Computed values

Compound	Symmetry	Case	Theory	Remark	Result	expt.
Ag2GeS3	Cmc2_1	-	DFT (PBEsol)	-	mean atomic volume 21.6 Å³ per atom	volume = 22.06 Å³/atom (diffraction)
ordered In0.2Al0.8P0.5Sb0.2As0.3	Cm	-	DFT (PBEsol)	-	theoretical E_gap 0.39 eV	-
ordered Sb2Se0.5Te2.5	P-1	neutral Se on the Te site (site 1 of 3), vs. pure elements, 30 atoms/cell	MACE-MPA-0 (machine-learned potential)	-	defect formation energy -0.07 eV	-
Hf2CSi	Imm2	(100) surface, slab thickness = 9.3 Å	DFT (PBEsol)	-	density of electronic states g(E) within roughly 0.2 eV on either side of the Fermi level 0.718 states/eV per atom	-
GaAlAs2	P3m1	neutral Al vacancy (site 2 of 3), 48-atom cell	DFT (PBE)	doubtful: the moment doesn't fit the electron count, so bands are partly filled on this k-mesh	theoretical max. energy gap near EF 0.529 eV; theoretical electronic gap between occupied and empty levels 0.000 eV	-
InAlN2	R3m	-	HSEsol	-	theoretical max. energy gap near EF 1.912 eV; theoretical electronic gap between occupied and empty levels 1.912 eV	Al0.5In0.5N (alloy, wurtzite, P63mc): optical gap = 2.56 eV (film, sputtered on sapphire, degenerate n-type 10^20-10^21 cm-3, Burstein-Moss shifted)
HfSnGe2O8	C222	-	DFT (PBE)	-	ΔEf -2.01 eV/atom	-
ordered Mg0.5Zn0.5Se	P3m1	-	DFT (PBE)	-	theoretical max. energy gap near EF 1.871 eV; theoretical electronic gap between occupied and empty levels 1.871 eV	-
TiNbGeSi3	C2	(100) surface, 6.3 Å film	r2SCAN meta-GGA	-	workfunction 4.32 eV	-
InGa2Al3AsP5	Cm	-	DFT (PBEsol)	-	average ε∞ 9.692	-
Cd2HgS2Se	P3m1	(11-20) surface, 4.3 Å film	HSE06@PBE	-	electron affinity 3.87 eV	-
PdTiMoS6	Cm	sheet, 2 layers	PBE+D3(BJ)	doubtful	workfunction 5.62 eV	-
Y3AlN4	P-43m	neutral Al vacancy defect, 32-atom simulation cell	r2SCAN meta-GGA	-	average displacement of first-nearest-neighbor atoms away from the defect site 1.155 angstrom; displacement d_max of the most displaced host atom 1.155 angstrom	-
Li2BiNbO6	R-3	(11-20) surface, slab thickness = 7.9 Å	DFT (PBE)	-	electron affinity 6.04 eV	-
MnZnCl4	C2/m	-	B3LYP	-	theoretical E_gap 4.43 eV	-
SnGeS2	Pmc21	sheet, 3 layers	DFT-LDA	-	cleaving energy 0.65 J/m^2	-
ordered InSb3Se3Te2.5S0.5	-	2D sheet	LAK	doubtful: it includes the strain energy of another functional's geometry	ΔEf -0.14 eV/atom	-
InGaAl2Sb2As2	Pm	-	DFT-LDA	-	polycrystalline P-wave velocity 4.584 km s⁻¹; shear sound speed (polycrystalline) 2.577 km s⁻¹; Debye temperature derived from elastic moduli 286.6 K	-
AgCu2Sn	Pmmn	(100) surface, slab thickness = 6.6 Å	DFT (PBEsol)	-	workfunction 4.58 eV	-
FeNiB2	Pmn2_1	-	PET-MAD-S 1.6 (machine-learned potential)	-	mean atomic volume 7.7 Å³ per atom	-
ordered ZnGe0.5Si0.5N2	Pc	-	DFT (PBEsol)	-	bulk modulus 194 GPa	-
Na2Li4CdCl8	I4/mmm	-	DFT (PBE)	-	crystal density 2.473 g/cm3; mean nearest-neighbour distance 2.673 angstrom; unit-cell parameter a 7.643 angstrom; lattice parameter c 10.80 angstrom; mean separation ⟨d⟩ between sodium and its 6 closest neighbors 2.702 angstrom; mean separation ⟨d⟩ between lithium and its 6 closest neighbors 2.702 angstrom	-
zinc-blende AlAs	F-43m	(110) surface, 12.0 Å film	DFT (PBEsol)	-	electron affinity 4.45 eV	AlAs (F-43m): electron affinity = 3.5 eV (300 K)
ferric niobate	Cmmm	(010) surface, slab thickness = 6.7 Å	DFT (PBEsol)	not the ground state	maximum atom-resolved spin moment 3.920 Bohr magnetons	-
WC-type tantalum(IV) carbide	-	Se substituting for C, substitution level 1/18	MACE-MPA-0 (machine-learned potential)	-	substitutional energy 0.94 eV	-
HfSnTe4	Imma	Cl substituting for Te (next to 2 Hf and 1 Sn), doped with 12.5% chlorine	optB86b-vdW	-	density of electronic states g(E) within roughly 0.4 eV on either side of the Fermi level 0.409 states/eV per atom	-
BiCuSeO	P4/nmm	(100) surface, slab thickness = 4.0 Å	PET-OMAD-S (machine-learned potential)	-	specific surface energy 0.46 J/m^2	-
Ti3Ta3Al2C4	P-3m1	-	DFT (PBE)	-	unit-cell parameter a 3.097 angstrom; lattice parameter c 18.93 angstrom	-
InGaAsSb	Pmm2	Sn substituting for Ga, 1 in 8	PET-OMat-S (machine-learned potential)	-	substitutional energy 0.44 eV	-
chalcopyrite cadmium silicon diarsenide	I-42d	-	AM05	-	theoretical E_gap 0.55 eV	band gap = 1.6 eV
ordered Ge0.5SiSn0.5C	P3m1	(11-20) surface, slab thickness = 7.1 Å	DFT (PBEsol)	doubtful: it includes the strain energy of another functional's geometry	specific surface energy 1.03 J/m^2	-
ordered SnS1.5Se0.5	Ima2	Sb substituting for Se, substitution level 1/4	PET-OMat-S (machine-learned potential)	-	substitutional energy 1.50 eV	-